Simulation summary

Compound  Space group  Functional  Mean atomic volume [Å3/atom]  experiment
Ca₂As₂O₇  C2/c  r2SCAN  14.3  -
HfReSi  P6̄2m  r2SCAN  15.7  -
Ra4SnAs4  P42/nmc  r2SCAN+rVV10  37.6  -
YMgZr3N5  C2/m  PBEsol  12.1  -
Sc3Mg12Si  P21/m  r2SCAN  22.7  -
Ba4As2Te  I-42d  r2SCAN+rVV10  36.7  -
LaAc₃O₃(O₂)₃  P1̄  HSE06  15.8  -
La₆Zr₃N₁₀  C2/m  r2SCAN  16.8  -
SrO  R3m  r2SCAN  17.2  SrO (Fm-3m): volume 17.18 Å³/atom (diffraction)
CdGa32Al3N36  P3  r2SCAN  11.4  -
Ti₃VReCoO  I4₁md  r2SCAN  13.0  -
RuRhB₂  P6̄m2  r2SCAN  10.1  -